Computed values

ordered Sn₀.₄Ge₀.₂Si₀.₄(110) in C2/m, monoclinic, 8.2 Å film, hydrogen-capped by vdW-DF3-opt1 => computed band gap 1.4 eV
SnMg₇(100) in I4/mmm, tetragonal, 6.7 Å film by DFT (r2SCAN) => computed band gap 0.0 eV
AlIn₂As₂Sb in Cm, monoclinic by hybrid DFT (HSE06) => computed band gap 0.7 eV
In₂Te(0001) in P3̄m1, trigonal, 16.6 Å film by r²SCAN+SOC => computed band gap 0.0 eV
ordered Mg₀.₂₅Zn₀.₇₅O(100) in I4/mmm, tetragonal, 8.5 Å film by DFT-PBEsol => computed band gap 1.1 eV [experiment: Mg0.25Zn0.75O (alloy, wurtzite, P63mc): band gap 3.8 eV (film, 300 K, optical absorption)]
Mg3ZnSe3Te in Pm by hybrid DFT (HSE06) => computed band gap 2.8 eV
YAuAgIn in F-43m, (110) surface, 9.7 Å film by r²SCAN+rVV10 => computed band gap 0.0 eV
Sc₃LuC₃ in Cc, monoclinic by r²SCAN+SOC => computed band gap 0.6 eV
Co2Ni2Cu, (10-10) film, about 8 Å thick (on the ordered crystal's own axes), with Pd for the outermost Ni by hybrid DFT (HSE06) => computed band gap 0.0 eV
V2CGe in R3m, (11-20) surface, 7.4 Å film by hybrid DFT (HSE06) => computed band gap 0.0 eV [experiment: bulk V2CGe (MAX phase, P63/mmc): band gap 0 eV (a metal, no gap)]
ordered Ge₂.₅Si₁.₅C(010) in Imm2, orthorhombic, 5.4 Å film by hybrid DFT (HSE06) => computed band gap 0.0 eV
Sn₂RhCa, thin film exposing the (001) face, about 15 Å thick, with Pb for the outermost Sn by DFT-PBEsol => computed band gap 0.0 eV